First-principles data

r2SCAN meta-GGA gives beta-HfB₂O₅ a volume of 8.5 Å^3/atom. r2SCAN meta-GGA gives Ga₇Ni₂Y₂Ge [Amm2, No. 38] a volume of 16.9 Å^3/atom. Experimentally, PbS (Fm-3m) has a volume of 26.06 Å³/atom (250 K, diffraction). r2SCAN+rVV10 gives galena (lead sulphide) a volume of 26.2 Å^3/atom. r2SCANh predicts that Fe₂Ba₃O₆ [I4/mmm, No. 139] has a volume of 15.5 Å^3/atom. In experiments on Mo4O11 (Pna21), the volume is 15.03 Å³/atom (diffraction). r2SCAN+U gives Mo₄O₁₁ [Pc, No. 7] a volume of 15.4 Å^3/atom. r2SCAN meta-GGA predicts that CoY₂C [Immm, No. 71] has a volume of 20.5 Å^3/atom. r2SCAN+U predicts that CoAs₂O₆ [P-31m, No. 162] has a volume of 9.9 Å^3/atom. r2SCAN+rVV10 gives AgNbF6 [P42/mcm] a volume of 14.2 Å^3/atom. r2SCAN meta-GGA predicts that Mn₃Si₂Se₆ [P-31c, No. 163] has a volume of 22.5 Å^3/atom. optB86b-vdW predicts that SnSe₃ [P2₁/m, No. 11] has a volume of 27.5 Å^3/atom. r2SCAN+rVV10 predicts that Li₂NaSb [Fm-3m, No. 225] has a volume of 19.5 Å^3/atom. r2SCAN meta-GGA predicts that Ba₃Si₆O₁₂N₂ [P-3, No. 147] has a volume of 13.8 Å^3/atom. r2SCAN meta-GGA gives SrPt2B [P6222] a volume of 17.4 Å^3/atom. r2SCAN meta-GGA predicts that chalcopyrite SnMgAs₂ has a volume of 27.6 Å^3/atom. r2SCAN+rVV10 predicts that BaPd2Sn [P63/mmc] has a volume of 25.5 Å^3/atom. r2SCAN meta-GGA predicts that Pd₇Ba₃C₂ [R-3m, No. 166] has a volume of 18.6 Å^3/atom. Experimentally, Na3BS3 (C2/c) has a volume of 20.90 Å³/atom (diffraction). r2SCAN+rVV10 predicts that sodium orthothioborate [C2/c, No. 15] has a volume of 20.0 Å^3/atom. r2SCAN meta-GGA gives spinel zinc indate [Fd-3m, No. 227] a volume of 12.7 Å^3/atom. r2SCAN+U predicts that copper chromate [Cmcm, No. 63] has a volume of 11.8 Å^3/atom. r2SCAN+rVV10 predicts that K2SnSe3 [P21/c] has a volume of 33.7 Å^3/atom. r2SCAN meta-GGA gives K2Ni3F8 [C2/m] a volume of 14.7 Å^3/atom. r2SCAN meta-GGA predicts that ZrY₂N₃ [C2/m, No. 12] has a volume of 13.6 Å^3/atom. When PtSc (Pm-3m) is measured, the volume is 17.48 Å³/atom (diffraction). r2SCAN meta-GGA gives B2 PtSc [Pm-3m, No. 221] a volume of 17.7 Å^3/atom. r2SCAN meta-GGA predicts that Ni₅B₃ [I4/mcm, No. 140] has a volume of 8.4 Å^3/atom.